| compound | symmetry | system | functional | calculated band gap [eV] | experimental value |
|---|---|---|---|---|---|
| orthorhombic MgSSe$_{2}$TeZn$_{3}$ | No. 25 | - | DD-RSH-CAM | 2.47 | - |
| orthorhombic BaCu$_{2}$HfS$_{4}$ | No. 23 | +2.4% [100] uniaxial strain, lateral dimensions fixed | DD-RSH-CAM | 3.08 | - |
| tetragonal lanthanum orthovanadate | No. 141 | - | DD-r²SCANH | 5.68 | LaVO4 (monoclinic monazite, P21/c): band gap 3.4 eV (powder, 300 K, diffuse reflectance) |
| tetragonal ordered Sn$_{0.125}$Si$_{0.875}$C | No. 115 | - | r²SCAN+rVV10 | 1.35 | - |
| monoclinic Br$_{2}$HgO$_{2}$Sr$_{2}$ | No. 12 | - | RS-DDH | 5.47 | - |
| trigonal HfN$_{3}$NbZr | No. 156 | - | HSE03 | 0.00 | - |
| ScInS2 | R-3m | -1.5% biaxial strain in the (0001) plane | PBEsol | 0.17 | - |
| cubic CoGeIrMn | No. 216 | at p = 9 GPa | SCAN | 0.00 | - |
| half-Heusler HfIrSb | - | - | PBEsol | 1.02 | - |
| cubic BiCs$_{2}$O$_{6}$Ta | No. 225 | - | MS1 | 0.00 | - |
| LaYSn2 | P4/mmm | on the lattice of LaYAl2 | HISS | 0.00 | - |
| hexagonal Au$_{2}$LaPd$_{3}$ | No. 191 | - | AM05 | 0.00 | - |
| monoclinic NiRh$_{4}$ | No. 12 | - | HSE06 | 0.00 | - |
| tetragonal Ba$_{2}$Bi$_{2}$Ca$_{3}$O$_{2}$ | No. 115 | - | r²SCAN | 0.88 | - |
| tetragonal ordered Hg$_{0.5}$Zn$_{0.5}$Te | No. 122 | at p = 4.5 GPa | HISS | 1.68 | - |
| orthorhombic BiCoTe | No. 31 | - | PBEsol | 0.00 | - |
| tetragonal AgBeCuGeTe$_{4}$ | No. 82 | - | rVV10 | 0.00 | - |
| In3AlP3As | R3m | - | HISS | 2.08 | - |
| orthorhombic BaO$_{3}$Zn$_{2}$ | No. 71 | - | HSE06 | 3.14 | - |
| orthorhombic F$_{7}$RbSc$_{2}$ | No. 65 | - | r²SCAN+D3(BJ)-ATM | 6.51 | - |
| monoclinic Ag$_{2}$AlInO$_{4}$ | No. 12 | - | mTASK | 1.85 | - |
| rhombohedral Ba$_{2}$HgO$_{3}$ | No. 166 | - | HSE06 | 3.54 | - |
| Ti3Ag | Pm-3n | - | r²SCAN+SOC | 0.00 | - |
| monoclinic GaInN$_{4}$SnZn | No. 6 | - | HSE06 | 0.66 | - |